Computed values

HISS gives Ba₂Cd₂O₂SeTe (space group P3m1, trigonal) a computed E_g of 2.04 eV.

In the lab, Lu2S3 (R-3c) shows a band gap of 3.44 eV (295 K, optical absorption edge). HSE12+SOC gives Lu2S3 (space group R-3) a computed E_g of 3.48 eV.

Experimentally, unstrained GeSe2 (amorphous, glass) has an optical gap of 2.24 eV (approximate). TASK gives germanium(IV) selenide (GeSe₂) (space group R3̄m, rhombohedral) (constrained to the HfSe₂ lattice) a computed E_g of 0.16 eV.

HSE06 hybrid DFT predicts that SnGe2C (space group R3m) (at 2 GPa) has a computed E_g of 0.00 eV.

HSE03 predicts that Zr₈Co₂CuNi (space group P422, tetragonal) has a computed E_g of 0.00 eV.

HSE06 hybrid DFT predicts that Zr₂ZnSi₂ (space group C2/c, monoclinic) has a computed E_g of 0.00 eV.

Experiment gives unstrained BeTe (zincblende, F-43m) a band gap of 2.7 eV. HSE06 hybrid DFT predicts that B3 beryllium telluride (uniaxially strained by -0.5% along [001]) has a computed E_g of 2.65 eV.

HSE06 hybrid DFT gives IrAuCu2 (space group R3m) a computed E_g of 0.00 eV.

DFT (PBEsol) predicts that lithium azide (LiN₃) (space group C2/m, monoclinic) has a computed E_g of 3.68 eV.

BEEF-vdW predicts that Zn2GeSiBiSb3 (space group P1) has a computed E_g of 0.00 eV.

HSE06 hybrid DFT predicts that ordered Mg₀.₅Cd₀.₅SiAs₂ (space group I4̄, tetragonal) (uniaxially strained by +2.4% along [110]) has a computed E_g of 1.73 eV.

HSE06 hybrid DFT gives BeZnSe2 (space group Pmc21) a computed E_g of 3.49 eV.